Calculated properties

Task: estimate the HSE06+D3 result for β-InSe.
Answer: computed smallest direct gap 1.276 eV
When InSe (P63/mmc) is measured, the band gap is 1.34 eV (as the energy of the lowest free exciton, at 17 K, by optical absorption, on a single crystal).

Q: What does DFT (r2SCAN) give for K3AlF6 (R-3)?
A: The computed smallest direct gap is 7.659 eV.

Task: estimate the HSE12s result for wurtzite ZnTe (P63mc, hexagonal) (uniaxially strained by -2% along [11-20]).
Answer: computed smallest direct gap 2.258 eV and hole effective mass (harmonic mean over directions) 0.308 m₀
Experimentally, ZnTe (P63mc) has a band gap of 2.3 eV (nanostructure, micro-photoluminescence of single nanowires at room temperature). Experimentally, unstrained ZnTe (F-43m) has a hole mass of 0.65 m_e (298 K).

Q: What does hybrid DFT (HSE06) give for Ag3NbO4 (I-42m, tetragonal)?
A: The computed smallest direct gap is 2.081 eV and the hole effective mass (harmonic mean over directions) is 1.683 m₀.

Q: What does hybrid DFT (HSE06) give for Li2HPSe4 (P1, triclinic)?
A: The computed smallest direct gap is 2.831 eV.

Task: estimate the mBEEF result for Mg4Sn3GeAs8 (P1, triclinic) (uniaxially strained by -1% along [001]).
Answer: computed smallest direct gap 1.158 eV

Q: What does r2SCAN+D3(BJ) give for SiCl2F3I (Cmce, orthorhombic) (under 0.5 GPa pressure)?
A: The computed smallest direct gap is 2.768 eV.

Q: What does vdW-DF-cx give for ZnSe (R-3m)?
A: The computed smallest direct gap is 1.907 eV.
Measurements on ZnSe (F-43m) find a band gap of 2.67 eV (300 K, direct).

Q: What does GW (G0W0 from PBEsol) give for WMoAs2Br2 (P3m1, trigonal) (under biaxial strain of -2% in the (0001) plane)?
A: The computed smallest direct gap is 1.259 eV.

Q: What does BLYP give for HfSiO4 (I41/amd, tetragonal) (uniaxially strained by -1.5% along [110])?
A: The computed smallest direct gap is 5.697 eV.

Q: What does hybrid DFT (HSE06) give for ordered Cd0.625Hg0.375S (P3m1, trigonal)?
A: The computed smallest direct gap is 1.245 eV.

Task: estimate the DFT (r2SCAN) result for Cs5AuO2Te (P4/mmm, tetragonal) (uniaxially strained by +0.75% along [001]).
Answer: computed smallest direct gap 1.414 eV

Q: What does vdW-DF-cx give for Tl2PdF3Br (Amm2, orthorhombic) (sheared by +6.75% between the [001] and [100] axes)?
A: The computed smallest direct gap is 1.053 eV.

Q: What does HSE12 give for brannerite-type ZnV2O6 (+2% strain along [001], no Poisson relaxation)?
A: The computed smallest direct gap is 4.179 eV.
When unstrained ZnV2O6 (C2/m) is measured, the smallest direct gap is 2.6 eV (powder, diffuse reflectance).

Task: estimate the B3PW91 result for cristobalite-like GeSe2 (I-42d, tetragonal).
Answer: computed smallest direct gap 3.091 eV
As measured, GeSe2 (P21/c) has a band gap of 2.5 eV (crystalline).

Q: What does HSE06+D3(BJ) give for 4H-SnS2 (P63mc, hexagonal) (under 2 GPa pressure)?
A: The computed smallest direct gap is 2.315 eV and the median energy of optical transitions is 6.572 eV.
Experiment gives SnS2 (CdI2 type, P-3m1) at ambient pressure a smallest direct gap of 2.88 eV (single crystal, forbidden direct transitions, optical absorption).

Task: estimate the hybrid DFT (HSE06) result for Sc6WO12 (R-3) (+1.2% biaxial strain in the (0001) plane).
Answer: computed smallest direct gap 4.810 eV, E_strain 2.942 meV/atom and average in-plane stress (tensile positive) 3.670 GPa

Task: estimate the hybrid DFT (HSE06) result for Ag2ZnSiSSe3 (Cm) (-1.2% biaxial strain in the (001) plane).
Answer: computed smallest direct gap 2.013 eV

Task: estimate the DFT (r2SCAN) result for NaAlW2O8 (P-3m1).
Answer: computed smallest direct gap 5.040 eV

Task: estimate the DD-RSH-CAM result for HfS3 (Cmcm, orthorhombic).
Answer: computed smallest direct gap 1.965 eV
Experiment gives HfS3 (monoclinic ZrSe3-type, P21/m) a smallest direct gap of 2.3 eV (nanostructure, UV-vis-NIR absorption).

Task: estimate the hybrid DFT (HSE06) result for K2CaBr4 (I4/mmm, tetragonal) (at the lattice parameters of Rb2CaBr4).
Answer: computed smallest direct gap 5.186 eV and hole effective mass (harmonic mean over directions) 2.038 m₀

Task: estimate the GW (G0W0 from HSE06) result for K5AgO2Te (P4/mmm, tetragonal).
Answer: computed smallest direct gap 3.256 eV

Q: What does DFT (r2SCAN) give for Sr3WO6 (Fm-3m)?
A: The computed smallest direct gap is 3.286 eV.

Task: estimate the hybrid DFT (HSE06) result for BiNbO4 (C2/c, monoclinic).
Answer: computed smallest direct gap 3.882 eV
In experiments on BiNbO4 (P-1), the optical gap is 3.36 eV (at an unstated temperature, by diffuse reflectance, on a polycrystal).